Computed values

* Ga3Al2P2Sb3 in R3m, +1% biaxial strain in the (0001) plane: HSE06 hybrid DFT (remark: without LO-TO splitting) highest zone-center phonon 387 cm-1
* CuAl2-type Ta2Ni: BEEF-vdW (remark: without LO-TO splitting) highest zone-center phonon 335 cm-1
* ordered Hg0.5Zn0.5Se in P-4m2, no. 115: DFT-LDA (remark: without LO-TO splitting) highest zone-center phonon 221 cm-1
* AgCN in P6mm, no. 183: SevenNet-l3i5+D3(BJ) (machine-learned potential) (remark: without LO-TO splitting) highest zone-center phonon 2305 cm-1 [experimental value: AgCN (R3m): highest zone-centre phonon = 2164 cm⁻¹ (powder, infrared spectroscopy)]
* InSb: r2SCAN meta-GGA (remark: without LO-TO splitting) highest zone-center phonon 174 cm-1 [experimental value: highest zone-centre phonon = 179.6 cm⁻¹ (zincblende, 300 K, polarized micro-Raman)]
* YCuOSe in P4/nmm: r2SCAN meta-GGA (remark: without LO-TO splitting) highest zone-center phonon 530 cm-1
* MoCo2 in Cmcm, no. 63: MACE-MPA-0 (machine-learned potential) (remark: without LO-TO splitting) highest zone-center phonon 207 cm-1
* NaRhS2 in P-3m1, +2% uniaxial strain along [11-20]: r2SCAN meta-GGA (remark: without LO-TO splitting) highest zone-center phonon 323 cm-1